First-principles data

* C20H16Br2 (space group P-1), at 6 GPa: r2SCAN+D4 (remark: doubtful: the cell isn't fully relaxed) average volume per atom 8.2 Å3/atom [experiment: C20H16Br2 (P-1) at ambient pressure: volume 10.60 Å³/atom (133 K, diffraction)]